Simulation summary

## monoclinic Ni$_5$Pd$_2$ (C2/m)
MEAM (force field) results
bulk modulus B: 187 GPa

## tetragonal CaF$_4$Sr (P4/mmm)
PET-MAD-S 1.6+D3(BJ) (machine-learned potential) results
heat of formation: -4.30 eV atom⁻¹

## tetragonal Ga$_2$NbV$_5$ (P$\bar{4}$m2)
BLYP results
theoretical band gap: 0.00 eV

## rhombohedral GaInSSe (R3m), freestanding sheet, 2 layers thick
HSE06 results
theoretical minimum direct band gap: 2.059 eV

## bcc Ag
LDA results
volume per atom: 16.2 Å^3/atom
experiment: Ag (Fm-3m): volume 17.05 Å³/atom (293 K, diffraction)

## monoclinic Al$_5$As$_2$InP$_4$ (Cm)
HSE06 results
theoretical band gap: 2.46 eV

## rhombohedral Br$_3$Cl$_3$CsKPt (R3m), (11$\bar{2}$0)-oriented surface, slab thickness = 11.2 Å
PBEsol results
remark: doubtful: it includes the strain energy of another functional's geometry
surface energy σ: 0.12 J m-2

## trigonal CGeSi$_2$ (P3m1), neutral germanium antisite on the carbon site (Ge$_\text{C}$), cell size N$_{atoms}$ = 36
PBE results
mean outward relaxation of the nearest neighbours around the defect: 0.337 Å
largest displacement of a host atom: 0.348 Å